First-principles data

compound & space group & method & atomic volume [Å³/atom] & experiment \\
\hline
TaPd2 & Immm & r2SCAN & 15.5 & volume 15.36 Å³/atom (diffraction) \\
tetragonal ordered BaS$_{0.5}$Se$_{0.5}$ & P4/mmm & r2SCAN & 34.9 & - \\
monoclinic Pb$_4$Se$_2$STe & Cm & GFN1-xTB (tight binding) & 26.2 & - \\
Ti2RuCu & Fm-3m & BEEF-vdW & 14.7 & - \\